Computed values

Formula; Symmetry; expt.; Method; Average volume per atom [Å³/atom]
In5As2Sb3; R3m; -; DFT (PBEsol); 32
tetragonal strontium stannate; -; SrSnO3 (Pnma): volume 13.13 Å³/atom (diffraction); r2SCAN meta-GGA; 13
GaIn3As2P2; Pmm2; -; r2SCAN meta-GGA; 26
Ga5PAs3Sb; R3m; -; GFN1-xTB (tight binding); 25